First-principles data

We ran HISS+SOC on a nanosheet of ScSbSeTe2 [C2/m] (1-layer slab) and found that its ionization potential (IP) is 5.74 eV.
When the (100) surface of Ca2Pt2Ge [Fdd2] (7.3 Å film) is calculated with r2SCAN meta-GGA, the near-Fermi-level density of states (DOS, window half-width ≈ 0.2 eV) is 0.545 states/eV per atom.
When a neutral Ag vacancy (V_Ag) (next to 7 Ag, 1 Ga and 4 Sn) in Ag4GaSn [C2/m] (24 atoms per supercell, pure elements as reference) is calculated with HSE06 hybrid DFT (remark: doubtful: it includes the strain energy of another functional's geometry), the E_form is 0.29 eV.
When RbMoCl6 [R-3m] is calculated with r2SCAN meta-GGA, the largest atomic spin magnetic moment is 0.870 μB.
We ran r²SCAN+SOC on Pd5CuGa6 [C2/m] and found that its near-Fermi-level density of states (DOS, window half-width ≈ 0.4 eV) is 0.288 states/eV per atom.
We ran HSE06 hybrid DFT on a neutral As vacancy (V_As) in Nb4NiAs [P4/mcc] (cell size N_atoms = 24) and found that its near-Fermi-level density of states (DOS, window half-width ≈ 0.4 eV) is 0.736 states/eV per atom.
When MnFe8 [I4/mmm] is calculated with PBEsol+DMFT, the largest paramagnetic-state d-shell local moment at long times is 1.744 μB and the max. instantaneous d moment is 2.586 μB.
When a neutral O vacancy (V_O) in Ca3InO [Pm-3m] (cell size N_atoms = 35) is calculated with r²SCAN+D4, the near-Fermi-level density of states (DOS, window half-width ≈ 0.4 eV) is 0.562 states/eV per atom.
When a Ga atom occupying a Zn lattice site (Ga_Zn) in Cd2ZnSSe2 [Cmc21] (1-in-6 replacement) is calculated with r2SCAN meta-GGA, the length of lattice vector a is 12.63 Å, the unit cell dimension b is 7.236 Å, the cell parameter along the c axis is 6.755 Å, the mean dopant–neighbour distance over the 4 closest atoms is 2.403 Å and the per-atom volume change ΔV/V0 is 1.233 %.
We ran GGA-PBEsol on a (0001)-oriented surface of Au2Ni3Sn2 [R-3m] (13.5 Å thick layer) and found that its work function is 4.80 eV.
When Cu3Nb2O8 [P-1] is calculated with PBEsol+DMFT (remark: not the ground state), the calculated VBM–CBM gap is 2.69 eV. As measured, Cu3Nb2O8 (P-1) has a band gap of 2.5 eV (film, 145 nm, 295 K, UV-vis absorption edge).
When CoRu5Ni6Cu3 [P31m] is calculated with r2SCAN meta-GGA, the near-Fermi-level density of states (DOS, window half-width ≈ 0.4 eV) is 1.004 states/eV per atom, the spin polarisation near the Fermi level is -18.51 % and the largest atomic spin magnetic moment is 1.645 μB.